DFT results

crystal & space group & system & theory & calculated band gap [eV] & lab value \\
\hline
Hf$_5$BN$_4$ & #87 & at 3 GPa & vdW-DF3-opt1 & 0.00 & - \\
Ga3NP2 & P63mc & on the lattice of Al3NP2 & HSE06 hybrid DFT & 0.00 & - \\
wurtzite ZnS & #186 & +2% biaxial strain in the (10-10) plane & WC & 1.81 & unstrained ZnS (2H, P63mc): band gap = 3.91 eV (2 K, gap at Gamma) \\
ordered Sr$_{0.5}$Ca$_{0.5}$O & #123 & 1 + 1 superlattice & revTPSS & 3.37 & - \\
SnZrHfC & #164 & - & HSEsol & 0.00 & - \\
AlAgSe$_2$ & #166 & - & WC & 0.81 & AlAgSe2 (I-42d): band gap = 2.55 eV \\
MgAu2S4 & I41/a & - & r2SCAN50 & 3.50 & - \\
Sr2RuH6 & Fm-3m & +3% biaxial strain in the (001) plane, other dimensions held & mBEEF & 2.84 & - \\
CdMg$_2$S$_2$Se & #36 & - & r2SCAN meta-GGA & 2.95 & - \\
yavapaiite-type SrGeP$_2$O$_8$ & #12 & - & HSE06 hybrid DFT & 6.51 & - \\
SnTi$_2$ & #194 & +3% biaxial strain in the (0001) plane & r2SCAN-L & 0.00 & - \\
ScInAlN3 & P3m1 & at 8 GPa & HSE06 hybrid DFT & 2.89 & - \\
Gd$_2$Si$_2$O$_7$ & #12 & +1.5% biaxial strain in the (100) plane & DD-RSH-CAM & 8.17 & - \\
SeS$_2$ & #5 & - & HSE06+D3(BJ) & 2.29 & - \\
IrV$_3$Zr$_2$ & #166 & - & rSCAN & 0.00 & - \\
TiAl & Cmcm & - & HSEsol & 0.00 & TiAl (P4/mmm): band gap = 0 eV (metallic, no gap) \\
ordered Mg$_{0.5}$Hg$_{0.5}$Se & #11 & - & DFT (PBEsol) & 0.52 & - \\
Ta$_3$TiC$_2$Sn$_2$ & #156 & - & PBEsol+SOC & 0.00 & - \\
GeO$_2$ & #164 & - & DD-r2SCANH & 6.83 & GeO2 (rutile, P42/mnm): band gap = 4.68 eV \\
ordered Mg$_{0.5}$Zn$_{0.5}$Se & #160 & -3% biaxial strain in the (0001) plane & SOGGA11-X & 4.69 & - \\
Cs2MgTiTe4 & I-42m & - & HSE06 hybrid DFT & 2.25 & - \\
HfSn$_2$GeN$_4$ & #8 & +2% uniaxial strain along [010] & TASK & 2.08 & - \\
RuIr5 & Cmmm & - & PBEsol+SOC & 0.00 & - \\
ZrYF$_6$ & #225 & - & OFR2 & 0.00 & - \\
BeAg2I4 & I-42m & - & HSE06 hybrid DFT & 3.58 & - \\
Li$_7$O$_2$Cl$_3$ & #139 & on the lattice of Li7O2Br3 & DD-RSH-CAM & 8.07 & - \\
GaPd$_5$Y & #123 & - & HSE06 hybrid DFT & 0.00 & - \\
BeCd2O3 & Imm2 & - & HISS & 2.74 & - \\
epsilon-SnCu$_3$ & #59 & +0.8% biaxial strain in the (001) plane & r2SCAN+SOC & 0.00 & unstrained SnCu3 (phase not stated): band gap = 0 eV (a metal, no gap) \\
Zn$_3$CdMg$_2$Te$_6$ & #156 & +2.4% biaxial strain in the (0001) plane & DFT-LDA & 0.84 & - \\
ordered AuAl$_{0.5}$Ga$_{0.5}$S$_2$ & #82 & - & HSE06 hybrid DFT & 1.50 & - \\
SnAlAgS$_4$ & #82 & - & B1WC & 2.69 & - \\